Experimentally, LiTaO3 (R3c) has a volume of 10.57 Å³/atom (293 K, diffraction). DFT-PBEsol gives LiTaO3 (space group Cmcm) a cell volume per atom of 14.0 Å^3/atom.

PET-OMat-S (machine-learned potential) predicts that Rb2TiBrCl5 (space group #107) has a cell volume per atom of 30.9 Å^3/atom.

EAM (force field) gives Fe3Co3Ni (space group I4mm) a cell volume per atom of 11.3 Å^3/atom.

DFT-PBEsol gives RbVCl6 (space group Imm2) a cell volume per atom of 28.9 Å^3/atom.

hybrid DFT (HSE06) predicts that Cu3Ag3Al2 (space group #25) has a cell volume per atom of 14.8 Å^3/atom.

DFT (r2SCAN) predicts that HfCrFeAl (space group #216) has a cell volume per atom of 14.6 Å^3/atom.

MACE-MPA-0 (machine-learned potential) predicts that MgHf2O5 (space group #63) has a cell volume per atom of 13.6 Å^3/atom.

When MoO2 (P42/mnm) is measured, the volume is 11.02 Å³/atom (diffraction). DFT-PBEsol predicts that rutile MoO2 (space group #136) has a cell volume per atom of 11.3 Å^3/atom.